Calculated properties

- Mg2ZnO3 in Cmcm: PBEsol lowest optical phonon at the zone centre (negative if imaginary) 138.9 cm⁻¹, mean lattice thermal conductivity at 300 K 21.51 W/(m K), mean lattice thermal conductivity at 300 K with a single isotope of each element 22.05 W/(m K)
- InSb2 in P-3m1: r²SCAN formation energy 0.01 eV per atom
- scheelite lanthanum niobate, -3% axial strain in the [001] direction: G0W0+BSE (remark: doubtful) binding energy of the lowest direct exciton 0.871 eV, energy of the lowest bright exciton 5.673 eV, refractive index at 589 nm with excitons 2.122; vs lab value: unstrained LaNbO4 (C2/c): refractive index = 2.105 (at 589 nm, middle principal value)
- CoRhO4 in P2/m: r²SCAN (remark: doubtful: it includes the strain energy of another functional's geometry) energy of mixing from CoO2 and RhO2 in the R-3m structure 19.14 meV/atom
- Cl2IPZn3 in Pm: r²SCAN lowest optical phonon at the zone centre (negative if imaginary) 46.30 cm⁻¹, mean electronic relative permittivity 4.513, long-wavelength refractive index (mean over directions) 2.124
- GePb2Sn in P3m1: HSE06 formation energy 0.23 eV per atom
- AsBMg3O3 in P63/mmc: PBEsol (remark: without LO-TO splitting) highest zone-center phonon 1365 cm⁻¹
- Ag2Te4TiZn in I-4: HSE06 calculated band gap 1.24 eV
- Fe6MnPdB4 in Amm2: HSE06 magnetic moment 1.62 μB per atom
- BaCaLi2Sb2 in P-3m1: HSE06 calculated smallest direct gap 1.369 eV
- Ba2O9SrTi3 in P3m1: OFR2 volume 12.4 Å³ per atom
- B11 AgTi in P4/nmm, +1.6% axial strain in the [110] direction: HSE06 density of states within about 0.2 eV of the Fermi level 0.305 states/eV per atom, mean Fermi velocity 4.287 10⁵ m/s, energy relative to the unstrained cell 0.506 meV/atom, uniaxial stress, positive in tension 0.960 GPa
- Cd2PbSeTe2 in Cm: r²SCAN (remark: without LO-TO splitting) highest zone-center phonon 180 cm⁻¹
- α-cobalt in P63/mmc, +2% axial strain in the [1-100] direction: EAM (force field) volume 11.2 Å³ per atom; vs lab value: unstrained Co (P63/mmc): volume = 11.08 Å³/atom (diffraction)
- CaAuAl4Ge2 in R-3m: PET-OMat-S (machine-learned potential) formation energy -0.41 eV per atom
- Sr2SnO4 (strontium orthostannate) in P21/m, at p = 4 GPa: HSE06 calculated smallest direct gap 4.251 eV; vs lab value: Sr2SnO4 (Cmce) at ambient pressure: optical gap = 4.6 eV (roughly, at an unstated temperature, by optical absorption)